| crystal | symmetry | system | method | remark | result | measured |
|---|---|---|---|---|---|---|
| Ca2SCl2 | R-3m | O_{S}, 1 out of 7 | r2SCAN+D3(BJ) | - | substitution energy E_sub -0.4 eV | - |
| La2NiZn3 | Pmm2 | Ga_{Zn} (next to 1 Ni and 2 Zn), 1 out of 12 | PET-OMAD-S (machine-learned potential) | doubtful: it relaxed to a cell whose proportions differ from the given one's by over 8% | substitution energy E_sub -0.6 eV | - |
| ZrCu3 | P63/mmc | (0001) surface, 6.3 Å film | HISS | - | electronic density of states near the Fermi level (within about 0.2 eV) 0.752 states/eV per atom | - |
| Ba2Zn2PAsO(010) surface | Cm | 4.0 Å thick film | r2SCAN meta-GGA | - | E_surf 0.8 J m⁻² | - |
| RbUCuS3 | Cmcm | - | DFT (PBEsol) | - | cell length a 3.893 Å; cell parameter along the b axis 14.49 Å; unit cell dimension c 10.11 Å | a = 3.989, b = 14.399, c = 10.296 Å (153 K, diffraction, on the paper's own axes) |
| TiSn3NbS10 | P3m1 | neutral Va_{S} (site 8 of 10), supercell size: 45 atoms, reference: pure elements | r2SCAN meta-GGA | doubtful: it includes the strain energy of another functional's geometry | formation energy E_f 1.9 eV | - |
| InGaAl4As6 | Cm | neutral As vacancy (site 1 of 6), 36-atom cell | DFT (PBEsol) | doubtful | total magnetization of the cell 0.443 μB; highest spin moment of any atom 0.051 μB | - |
| ScZr2Zn6 | - | (10-10) thin film, approximately 13 Å in thickness, {11-20}-oriented in the parent hexagonal frame, magnesium in place of the outermost zinc | HSE06 hybrid DFT | - | work function Φ 4.0 eV | - |